Computed values

Within GGA-PBEsol, Pd₂Ta₃HfSb₆ in Fmm2 is found to have a polycrystalline P-wave velocity of 4.259 km/s, a speed of sound (shear waves, polycrystal) of 2.147 km/s and an elastic Debye temperature θD of 262.8 K.
MoW₃NbC₅ in P3m1 was studied in r²SCAN, where its cell parameter a equals 2.935 Å, its cell length c equals 14.22 Å, its crystallographic density Dx equals 12.53 g/cm3 and its average nearest-neighbor distance ⟨dNN⟩ equals 2.194 Å.
Ga₄Ta₄Sc₃Hf in I4mm (-1.5% [100] uniaxial strain) was studied in HSE, where its computed band gap Eg equals 0.00 eV.
Within GGA-PBEsol, CoWZrSi₂ in I4̄m2 (biaxially strained by +3% in the (110) plane) is found to have an atomic volume of 15.5 Å³ per atom.
Within HSE, GaAlIn₂N₃Sb in Cm is found to have an E_f of -0.05 eV/atom.
Within RPA@r²SCAN, Sc2BAlN4 in P3m1 is found to have an E_f of -1.14 eV/atom.
half-Heusler PdScSb in F4̄3m was studied in r²SCAN, where its atomic volume equals 21.3 Å³ per atom.
Cu₂SrBaS₂F₂ in P4mm ([110]–[001] shear strain: +1.2%) was studied in GGA-PBEsol (remark: without LO-TO splitting), where its highest-frequency Γ mode without LO–TO splitting equals 306 cm⁻¹.
Sr2AsCl in R-3m (+3% biaxial strain in the (0001) plane) was studied in LDA (remark: without LO-TO splitting), where its highest-frequency Γ mode without LO–TO splitting equals 157 cm⁻¹.
ordered ZnS₀.₄Se₀.₆ in Imm2 (+2.4% strain along the [010] axis, no transverse cell relaxation) was studied in r²SCAN, where its elastic strain energy equals 4.534 meV per atom and its applied uniaxial stress (σ > 0 for tension) equals 2.771 GPa.
Within rMS-RPBEl, TaZnN₂ in P4/mmm is found to have an atomic volume of 10.4 Å³ per atom.
Au in Fm-3m (-1.5% uniaxial strain along [001]) was studied in OFR2 (remark: doubtful: the k-mesh, or the interpolation on it, may be too coarse), where its atomic volume equals 17.2 Å³ per atom. As measured, unstrained Au (Fm-3m) has a volume of 16.88 Å³/atom (293 K, diffraction).